Simulation summary

optPBE-vdW run on Mn4Al4Si3Ge (space group I4mm) finished: net moment = 0.53 μB/atom
PBEsol+U run on (100)-oriented Ba₂CuGe₂O₇ surface (space group P-42₁m, no. 113), 8.5 Å film finished: net moment = 0.08 μB/atom
HISS run on (100)-oriented Co₃Pt₄Ni surface (space group I4/mmm, no. 139), 3.8 Å film finished: net moment = 1.24 μB/atom
DFT-r2SCAN run on (0001)-oriented MgFe₆Ge₄ surface (space group R-3m, no. 166), 6.5 Å film finished: net moment = 1.42 μB/atom
MS-PBEl run on NpO (neptunium(II) oxide) (space group Fm-3m, no. 225) finished: net moment = 1.71 μB/atom
DFT (LDA) run on Fe2NiGa (space group I4/mmm) finished: net moment = 1.13 μB/atom; vs measured: Fe2NiGa (inverse Heusler, Hg2CuTi type, F-43m): saturation moment per atom = 1.222 μB (SQUID magnetometry)
HSEsol run on CuAsF₅ (space group C2/c, no. 15), freestanding sheet, 1 layer (remark: not the ground state) finished: net moment = 0.14 μB/atom
DFT-PBEsol run on BaMoF₆ (space group R-3, no. 148) finished: net moment = 0.25 μB/atom
DFT-r2SCAN run on Ti2CrIr (space group Fm-3m), (110) surface, 6.4 Å film finished: net moment = 0.64 μB/atom
DFT-HSE06 run on KNiCl₃ (potassium trichloronickelate(II)) (space group C2/m, no. 12) finished: net moment = 0.40 μB/atom
rev-vdW-DF2 run on SnTaVS₆ (space group Cm, no. 8) finished: net moment = 0.10 μB/atom
HSE03 run on (10-10)-oriented Ta₂Fe₃Co surface (space group P6₃/mmc, no. 194), 8.1 Å film finished: net moment = 1.65 μB/atom
SOGGA run on CrMn₃Te₈ (space group R-3m, no. 166) finished: net moment = 0.97 μB/atom
DFT-PBEsol run on RuCoNi₂ (space group R-3m, no. 166) finished: net moment = 0.64 μB/atom
DFT-HSE06 run on (001)-oriented FeRh₂Al₈ surface (space group Immm, no. 71), 16.0 Å film (remark: not the ground state) finished: net moment = 0.12 μB/atom
HSEsol run on CuTa₂O₆ (copper(II) tantalate) (space group P-1, no. 2), (100) face, 3.6 Å film (remark: not the ground state) finished: net moment = 0.11 μB/atom